Experiment gives ZnTe (F-43m) a band gap of 2.26 eV (bulk). ZnTe (space group F-43m) was studied in HSE, where its calculated bandgap equals 2.24 eV. CsInTeCl6 (space group F-43m) was studied in HSE, where its calculated bandgap equals 3.18 eV. Within rev-vdW-DF2, orthorhombic AuBrCl₂ (space group #20) is found to have a calculated bandgap of 0.47 eV. Within r2SCAN+rVV10, trigonal Si₂As₂O₇ (space group #150) is found to have a calculated bandgap of 4.57 eV. When Sc(IO3)3 (P63) is measured, the band gap is 4.52 eV (UV-vis-NIR optical absorption edge). hexagonal scandium iodate (space group #173) was studied in G0W0 with spin-orbit coupling, where its calculated bandgap equals 6.12 eV. Within HSE, tetragonal Th₂PON (space group #119) is found to have a calculated bandgap of 1.42 eV. Experimentally, Ag5PS4Cl2 (Amm2) has a band gap of 2.71 eV (powder, UV-vis-NIR diffuse reflectance). Within HSE, orthorhombic Ag₅PS₄Cl₂ (space group #38) is found to have a calculated bandgap of 2.58 eV. Within HSE, hexagonal MgGa₂N₂ (space group #194) is found to have a calculated bandgap of 2.56 eV. thortveitite-type magnesium pyroarsenate was studied in an optimally tuned hybrid with spin-orbit coupling, where its calculated bandgap equals 7.20 eV. Within r2SCAN+rVV10, orthorhombic Be₂Ru(CN)₆ (space group #71) is found to have a calculated bandgap of 4.00 eV. In experiments on OsP2 (Pnnm), the optical gap is 1.2 eV (at 300 K, by optical reflectance, on a polycrystal). Within evGW0, marcasite-type osmium diphosphide is found to have a calculated bandgap of 1.20 eV. tetragonal CsZn₂AsTe (space group #107) was studied in r²SCAN, where its calculated bandgap equals 1.01 eV. In experiments on GdN (Fm-3m), the band gap is 0.95 eV (film, 95 nm, optical absorption). Within r²SCAN, cubic gadolinium nitride (space group #225) is found to have a calculated bandgap of 0.00 eV. monoclinic CdSbSe₂I (space group #12) was studied in r2SCAN+rVV10, where its calculated bandgap equals 1.44 eV. Within HSE, tetragonal SrHfN₂ (space group #129) is found to have a calculated bandgap of 2.60 eV. BiSbO3 (space group Pna21) was studied in r²SCAN, where its calculated bandgap equals 2.87 eV. BiSn2Te2 (space group R-3m) was studied in r²SCAN, where its calculated bandgap equals 0.00 eV. orthorhombic ReAsSe (space group #31) was studied in HSE, where its calculated bandgap equals 0.00 eV. monoclinic LuOAt (space group #12) was studied in HSE, where its calculated bandgap equals 3.25 eV. Within evGW0, monoclinic KLiSeO₃ (space group #9) is found to have a calculated bandgap of 8.33 eV. trigonal W₃O₆(BO₃)₂ (space group #157) was studied in r²SCAN, where its calculated bandgap equals 2.69 eV. Within HSE, tetragonal HgZnGeSe₄ (space group #82) is found to have a calculated bandgap of 1.59 eV. When AlPO4 (phase not stated) is measured, the optical gap is 8.1 eV. CrVO4-type aluminum phosphate was studied in HSE, where its calculated bandgap equals 7.29 eV. Within HSE, monoclinic ZrSeCl₃ (space group #13) is found to have a calculated bandgap of 2.34 eV.